First-principles data

| Formula | Space group | Theory | Bulk modulus [GPa] | measured |
|---|---|---|---|---|
| Nb1 Si4 W1 | No. 67 | PET-OMAD-S (machine-learned potential) | 185 | - |
| C3 N1 Ti2 W2 | No. 42 | MACE-MPA-0 (machine-learned potential) | 331 | - |
| Al2PAs | R3m | PBE+D4 | 80 | - |
| Ru3 Ta1 | No. 221 | DFT-PBE | 286 | - |
| Mo6PtSi | Pm-3 | PET-OMAD-S (machine-learned potential) | 260 | - |
| Co1 Fe1 Ni1 | No. 156 | PET-OMat-S (machine-learned potential) | 168 | Co1 Fe1 Ni1 (alloy, Fm-3m): bulk modulus = 177 GPa (from single-crystal sound velocities) |
| KLaTi2O6 | Pmm2 | SevenNet-0 (machine-learned potential) | 112 | - |
| Hf3 N8 Sn3 | No. 166 | PET-OMAD-S (machine-learned potential) | 192 | - |
| beta-germanium telluride | - | rev-vdW-DF2 | 48 | GeTe (R3m): bulk modulus = 36.7 GPa (resonant ultrasound spectroscopy at room temperature) |
| bcc molybdenum | - | DFT-PBEsol | 282 | bulk modulus = 261 GPa (fiber) |
| Ga5P3As2 | R3m | GFN1-xTB (tight binding) | 64 | - |
| C5 Cr6 | No. 12 | PET-OMat-S (machine-learned potential) | 206 | - |